DFT results

rhombohedral Hf2Nb2WC5 [R3m], -0.8% (0001) biaxial strain by PBEsol -> average DOS within approximately ±0.2 eV of the Fermi level 0.265 states/eV per atom, strain energy per atom 2.767 meV per atom, average in-plane normal stress (+ tensile, − compressive) -4.972 GPa
tetragonal K2SnI6 [P4/mnc] by PET-OMat-S (machine-learned potential) -> formation enthalpy -1.0 eV/atom
orthorhombic Cd3Be2Se4Te [Imm2] by LDA -> formation enthalpy -0.5 eV/atom
orthorhombic Ga3AlPBi3 [Pmm2] by r2SCAN+SOC -> theoretical E_g 0.0 eV
MgRh4ZnGa2 [P4/mmm], P4/mmm order with 33% unlike pairs by r2SCAN -> average DOS within approximately ±0.4 eV of the Fermi level 0.286 states/eV per atom, total energy minus that of the P4/mmm configuration in which 100% of pairs are unlike 16.65 meV per atom
trigonal LaZrPt2Ge2 [P-3m1] by HSE06 -> average DOS within approximately ±0.2 eV of the Fermi level 0.294 states/eV per atom
tetragonal Co2Ag2Cu [I4mm] by AM05 -> magnetization M 0.6 μB per atom
triclinic InGaTeS5 [P1] by MACE-MPA-0 (machine-learned potential) -> volume per atom 29 Å³ per atom
D019 Ti3In, +1% biaxial (0001) strain at constant perpendicular cell length by PBEsol -> average DOS within approximately ±0.2 eV of the Fermi level 1.002 states/eV per atom, strain energy per atom 1.549 meV per atom, average in-plane normal stress (+ tensile, − compressive) 2.661 GPa
beta-HgS [F-43m] by sX-LDA -> volume per atom 26 Å³ per atom; vs measured: volume 25.05 Å³/atom (diffraction)
monoclinic NbWMoSe6 [Cm] by GFN1-xTB (tight binding) -> volume per atom 18 Å³ per atom
K4CdCl6 [R-3c], +3% biaxial strain in the (0001) plane, other dimensions held by revM06 -> theoretical E_g 6.8 eV